Computed values

orthorhombic lanthanum tantalate (Cmc21), uniaxial [010] strain of +2%, laterally clamped; DFT-HSE06; calculated smallest direct gap: 5.181 eV
CsNaZnS2 (C2/c); DFT-HSE06; calculated smallest direct gap: 3.529 eV; hole mass (harmonic mean over directions): 0.877 m_e
orthorhombic NaK2H2F (Cmcm); DFT-r2SCAN; mean distance from Na to its 6 nearest neighbours: 2.565 Å
monoclinic ordered Ba2Si0.5Ge0.5Te2Se2 (Pm); DFT-PBEsol; lowest optical phonon at the zone centre (negative if imaginary): -45.78 cm⁻¹
rhombohedral ordered Ga0.2In0.8As0.6P0.4 (R3m); DFT-HSE06; calculated band gap: 0.54 eV
hexagonal zinc(II) oxide (P63mc); DFT-HSE06; calculated smallest direct gap: 2.407 eV [measured: ZnO (adamantine, P63mc): band gap 3.3 eV (300 K)]
monoclinic Al2Fe2La2C (C2/m), under biaxial strain of +1.6% in the (001) plane; DFT-PBEsol; volume: 18.5 Å³/atom
HfNi4Cu (F-43m); DFT-r2SCAN; density of states within about 0.2 eV of the Fermi level: 0.581 states/eV per atom; Drude plasma energy (mean over directions): 3.905 eV; resistivity times mean free path, ρλ (mean over directions): 11.67 10⁻¹⁶ Ω m²
orthorhombic Mo4RuNb (Cmm2); DFT-HSE06; formation energy: 0.07 eV/atom
orthorhombic PtRb2Se2 (Immm); DFT-HSE06; calculated band gap: 2.04 eV
CrB-type niobium monoboride, under biaxial strain of +0.8% in the (001) plane; SevenNet-0 (machine-learned potential); volume: 11.7 Å³/atom [measured: unstrained NbB (Cmcm): volume 11.39 Å³/atom (diffraction)]
NaGaH4 (Cmcm); DFT-PBEsol; calculated smallest direct gap: 4.751 eV
rhombohedral InKC2O6 (R-3); DFT-r2SCAN; formation energy: -1.77 eV/atom
monoclinic GaSc2N3 (P21/m); M06-2X; calculated smallest direct gap: 4.739 eV
tetragonal CuPdV3 (I4mm); DFT-HSE06 (remark: doubtful: it includes the strain energy of another functional's geometry); formation energy: -0.14 eV/atom
trigonal NbTiP2 (P-3m1), with the lattice vectors of TiWP2; DFT-r2SCAN; lowest optical phonon at the zone centre (negative if imaginary): 223.2 cm⁻¹; resistivity from phonons at 300 K (in the basal plane): 25.94 μΩ cm; resistivity from phonons at 300 K (along c): 26.49 μΩ cm; electron-phonon coupling constant λ: 0.383; electrons' mean free path at 300 K: 5.022 nm